InF3 [P-3m1, #164] by PBEsol (remark: doubtful) → density 5.539 g/cm³, mean distance to the nearest neighbour 2.159 Å, lattice constant a 3.787 Å, lattice constant c 4.148 Å, mean distance from the In site to its 8 nearest neighbours 2.201 Å; vs observed: InF3 (hexagonal, R-3c): density = 4.39 g/cm³ (298 K)
TaWS3Se [P3m1, #156] by r2SCAN+D3(BJ) → density of states within about 0.2 eV of the Fermi level 0.409 states/eV per atom
WS2, 2D slab, uniaxial strain of +4.5% parallel to the shortest primitive vector by GFN1-xTB (tight binding) (remark: without LO-TO splitting) → highest zone-center phonon 439 cm⁻¹
ordered InP0.2As0.8 [I-4, #82], -1% uniaxial strain parallel to [100] by PET-MAD-S 1.6+D3(BJ) (machine-learned potential) → energy relative to the unstrained cell 0.368 meV/atom, uniaxial stress, positive in tension -0.458 GPa
ordered ScIn0.5Ga0.5O3 [R3, #146], (0001) in-plane biaxial strain of -2.25% by PBE → electron effective mass 0.53 electron masses
Ga2NP [P3m1, #156], +0.75% uniaxial strain parallel to [11-20] by PBE → lattice constant a 3.558 Å, lattice constant c 17.61 Å, density 4.735 g/cm³, mean distance to the nearest neighbour 2.099 Å, shortest distance from N to its first shell of neighbours 1.963 Å, longest distance from N to its first shell of neighbours 2.137 Å
TaSiC2 [P63mc, #186] by MACE-MPA-0 (machine-learned potential) → shear modulus (Hill average) 49.44 GPa, Young's modulus (Hill average) 134.9 GPa, elastic constant C11 244.8 GPa, elastic constant C12 108.2 GPa, elastic constant C13 139.3 GPa, elastic constant C33 225.3 GPa
WNBr, 2D slab by PBE → lattice constant a 3.203 Å, mean distance to the nearest neighbour 2.257 Å, height between the outermost atoms 2.823 Å
chalcopyrite MgSiAs2 by PBEsol → hole mass (harmonic mean over directions) 0.217 m_e, shear modulus (Hill average) 27.03 GPa, Young's modulus (Hill average) 70.87 GPa, elastic constant C11 99.45 GPa, elastic constant C12 45.90 GPa
Sn2GeSe6 [P-31m, #162], (0001) in-plane biaxial strain of +2.4% by r2SCAN+D3(BJ) → lattice constant a 6.654 Å, lattice constant c 6.090 Å, density 5.575 g/cm³, mean distance to the nearest neighbour 2.635 Å, shortest distance from Sn to its first shell of neighbours 2.729 Å, longest distance from Sn to its first shell of neighbours 2.729 Å
Ni2Cu5 [C2/m], -2% biaxial strain in the (001) plane by PW91 → density of states within about 0.2 eV of the Fermi level 0.586 states/eV per atom, energy relative to the unstrained cell 6.126 meV/atom, mean in-plane stress, positive in tension -4.619 GPa
KSn2Cl5 [I4/mcm, #140] by PBEsol (remark: doubtful) → electron effective mass 0.47 electron masses
HfSnS2Se2 [P2/m] by PBE+D3(BJ) → formation energy -0.94 eV per atom
NiCu3Al3 [Cm, #8], -1.5% uniaxial strain parallel to [010] by PBEsol → longest distance from Ni to its first shell of neighbours 3.077 Å, mean transverse strain 0.807 %
TiMo3N4 [P2/m], -2.4% biaxial strain in the (100) plane by MACE-MPA-0 (machine-learned potential) → energy relative to the unstrained cell 25.75 meV/atom, mean in-plane stress, positive in tension -17.58 GPa
Si [P43212, #96] by PBE → lowest optical phonon at the zone centre (negative if imaginary) 103.6 cm⁻¹, mean electronic relative permittivity 23.09, long-wavelength refractive index (mean over directions) 4.805; vs observed: Si (Fd-3m): refractive index = 3.5 (at 1300 nm); Si (cubic, Fd-3m): electronic permittivity = 11.7
Hf3SnO8 [Cmmm] by HSE06 → theoretical smallest direct gap 3.724 eV
Hf3P4 [I-43d] by r²SCAN → formation energy -1.11 eV per atom
hcp Hf by PBE → volume 22.8 Å³ per atom; vs observed: volume = 22.35 Å³/atom (diffraction)
TiTa2 [P-3m1, #164] by PET-OMat-S (machine-learned potential) → volume 17.9 Å³ per atom
TiWO5 [I4mm, #107] by PW91 (remark: doubtful) → hole mass (harmonic mean over directions) 1.447 m_e
ordered Ge0.875Sn0.125S0.5Se0.5 [Cmmm, #65] by MACE-MPA-0 (machine-learned potential) → formation energy -0.22 eV per atom
Cu3Au-type NiPt3 by PET-OMat-S (machine-learned potential) (remark: not the ground state) → volume 14.5 Å³ per atom
Sn2ZnF6 [Immm, #71] by rev-vdW-DF2 → theoretical smallest direct gap 3.241 eV
LiAgMn2O4 [P2/m, #10], magnetic ordering: ferromagnetic by HSE06 → magnetic moment 1.00 μB per atom
tetragonal perovskite BaTiO3 by HSE06 → theoretical band gap 3.15 eV; vs observed: band gap = 3.3 eV (n-type)
NbP [I41md, #109] by PBEsol → shear modulus (Hill average) 110.7 GPa, Young's modulus (Hill average) 281.0 GPa, elastic constant C11 347.1 GPa, elastic constant C12 173.5 GPa, elastic constant C13 131.9 GPa, elastic constant C33 283.4 GPa; vs observed: C11 = 350 GPa (tetragonal non-centrosymmetric, single crystal, 77 K, ultrasound pulse-echo), C33 = 280 GPa (tetragonal, 1.8 K, ultrasound pulse-echo with density)
CoNiSnSi [P4mm, #99] by LDA (remark: doubtful) → density of states within about 0.2 eV of the Fermi level 0.526 states/eV per atom
rock-salt ScAs [Fm-3m], +2% biaxial strain in the (001) plane by r²SCAN (remark: without LO-TO splitting) → highest zone-center phonon 244 cm⁻¹
GeSi4C5 [R3m], -1.5% biaxial strain in the (0001) plane by GFN1-xTB (tight binding) → volume 11.2 Å³ per atom
MoAg [Pmma, #51] by rSCAN → density of states within about 0.2 eV of the Fermi level 0.779 states/eV per atom, mean Fermi velocity 4.068 10⁵ m/s
Sn2CoZnS4 [P4/mmm, #123] by PBEsol → formation energy -0.17 eV per atom